VMo3 [Cmmm]
functional: DFT-PBEsol
volume: 14.8 Å³ per atom

Hf4C3N [R-3m], +2.4% biaxial strain in the (11-20) plane, other dimensions held
functional: DFT-PBEsol
remark: doubtful
energy relative to the unstrained cell: 26.29 meV/atom

Ga3Al3PSb5 [P3m1]
functional: DFT (LDA)
lattice constant a: 4.239 Å
lattice constant c: 20.75 Å
density: 4.780 g/cm³
mean distance to the nearest neighbour: 2.563 Å

ordered W0.25Mo0.75S2 [Imm2], +1% biaxial strain in the (010) plane
functional: PBE+D3(BJ)
longest distance from S to its first shell of neighbours: 2.414 Å
strain normal to the (010) plane: -0.325 %

Mg3GeO4 [Cm]
functional: rev-vdW-DF2
formation energy: -2.40 eV per atom

ordered SrHf0.5Ti0.5O3 [P4/mmm], +2% biaxial strain in the (001) plane
functional: DFT-PBEsol
volume: 13.2 Å³ per atom

tetragonal silicon(IV) sulfide [I-42d], +1.6% biaxial strain in the (001) plane
functional: HSE06@PBE
theoretical band gap: 4.42 eV

W2Hf2PbS6 [P4/mmm]
functional: revPBE
density of states within about 0.4 eV of the Fermi level: 0.326 states/eV per atom

ordered PbZr0.5Ti0.5O3 [P4mm]
functional: DFT-PBEsol
volume: 13.4 Å³ per atom

WTiO5 [Pmn21]
functional: MACE-MPA-0 (machine-learned potential)
lowest optical phonon at the zone centre (negative if imaginary): 35.92 cm⁻¹

Pt4NiCo2Ir [P4/mmm]
functional: PET-OMat-S (machine-learned potential)
elastic constant C11: 150.5 GPa
elastic constant C12: 261.3 GPa
elastic constant C13: 162.5 GPa
elastic constant C33: 358.9 GPa
elastic constant C44: 108.4 GPa

MnO2 [P42nm], +3% biaxial strain in the (001) plane
functional: DFT-r2SCAN
largest spin moment on one atom: 2.710 μB
mean in-plane stress, positive in tension: 11.78 GPa
experimental value: unstrained MnO2 (P42/mnm): ordered moment = 2.34 μB (for Mn)

GaIn2P3 [Imm2], +0.75% uniaxial strain along [100]
functional: MACE-MPA-0 (machine-learned potential)
energy relative to the unstrained cell: 0.362 meV/atom
uniaxial stress, positive in tension: 0.622 GPa

layered α-lithium aluminium oxide, -0.5% uniaxial strain along [0001]
functional: DFT-PBEsol
theoretical smallest direct gap: 6.542 eV

H4NF-I
functional: r²SCAN+D4
shear modulus (Hill average): 4.78 GPa
Young's modulus (Hill average): 13.63 GPa
elastic constant C11: 38.63 GPa
elastic constant C12: 29.30 GPa
elastic constant C13: 26.55 GPa

Y3O4Cl [P4/mmm]
functional: DFT-PBEsol
electron effective mass: 0.50 electron masses

ordered Ga0.5Al0.5As [P3m1], -1.6% biaxial strain in the (0001) plane
functional: DFT-PBEsol
energy relative to the unstrained cell: 6.234 meV/atom
mean in-plane stress, positive in tension: -2.747 GPa

h-BN [P63/mmc], +3% uniaxial strain along [11-20]
functional: rev-vdW-DF2
lattice constant c: 6.561 Å
density: 2.249 g/cm³
mean distance to the nearest neighbour: 1.450 Å
shortest distance from N to its first shell of neighbours: 1.450 Å
longest distance from N to its first shell of neighbours: 1.475 Å
mean transverse strain: -0.206 %
experimental value: unstrained BN (hexagonal, P63/mmc): density = 2.25 g/cm³ (theoretical); unstrained BN (hexagonal, graphite-like (B12), P63/mmc): a = 2.51, c = 6.69 Å

CoRu6Mo3 [P3m1]
functional: PET-OMat-S (machine-learned potential)
volume: 14.2 Å³ per atom

Pt3Sc [Pm-3m], on the lattice of YPt3
functional: PW91
density of states within about 0.2 eV of the Fermi level: 0.747 states/eV per atom
mean Fermi velocity: 3.657 10⁵ m/s

Bi2Ca2Ba [P-3m1]
functional: DFT (LDA)
bulk modulus: 32 GPa

GaInSe2Te [R3m]
functional: vdW-DF-C09
remark: doubtful: it includes the strain energy of another functional's geometry
formation energy: -0.40 eV per atom

cubic Na3SbSe4 [I-43m], +2% biaxial strain in the (001) plane, other dimensions held
functional: DFT-PBEsol
mean distance to the nearest neighbour: 2.721 Å
shortest distance from Sb to its first shell of neighbours: 2.503 Å
longest distance from Sb to its first shell of neighbours: 2.503 Å

Al2AsSb [P3m1]
functional: DFT-r2SCAN
electron effective mass: 0.12 electron masses